Simulation summary

[GW (G0W0@LDA)] Cs2PdC2 (space group P-3m1), at 1 GPa: calculated bandgap = 2.44 eV
[r2SCAN meta-GGA] La2FeTiO6 (space group Fm-3m): net magnetic moment μ = 0.40 Bohr magnetons per atom
[r2SCAN meta-GGA] Sb2Se2Te, sheet, +3% biaxial strain in its plane: mean nearest-neighbour distance = 2.909 Å, vertical height h between the lowest and highest atoms = 6.937 Å, shortest Se–X distance (X in the first shell) = 2.841 Å, maximum distance from Se to its first-shell neighbors = 2.841 Å
[DFT (PBEsol)] monoclinic MnZnS2 (space group Cm), (010)-plane biaxial strain: +1%: calculated bandgap = 1.01 eV
[DFT-LDA] MnBi (space group P63/mmc): mean Fermi speed = 3.484 10⁵ m/s, spin polarization near the Fermi level = -22.55 %, largest local magnetic moment (spin contribution) = 2.961 μ_B; vs experiment: ordered moment = 3.9 μB (for Mn, at 5 K, by neutron diffraction, on a single crystal)
[DFT (PBEsol)] monoclinic Sc5In2N7 (space group C2/m): calculated smallest valence-to-conduction band gap at the same k-point = 0.821 eV
[revTPSS] orthorhombic InGa2Al2P5 (space group Imm2), (010)-plane biaxial strain: -1.2%: harmonic mean of the directional hole effective masses = 0.280 m_e
[DFT (PBE)] GeGa2Te4 (space group I-4m2): lowest zone-center optical phonon frequency (negative if imaginary) = -49.00 cm^-1
[GFN1-xTB (tight binding)] monoclinic Al6PAs5 (space group Pm): bulk elastic modulus = 68 GPa
[SevenNet-l3i5 (machine-learned potential)] LiCuCl2 (space group P4/mmm): Hill-averaged shear modulus G_H = 13.67 GPa, Young's modulus (Voigt–Reuss–Hill average) = 37.15 GPa, C11 = 62.58 GPa, C12 = 27.15 GPa, C13 = 39.68 GPa, C33 = 58.67 GPa
[HSE06@PBE] tetragonal CaAl2ZrO6 (space group P4/mmm): calculated bandgap = 3.69 eV
[DFT (PBEsol)] Al2O3 (space group R-3): calculated bandgap = 5.70 eV; vs experiment: Al2O3 (α, R-3c): band gap = 8.8 eV (300 K)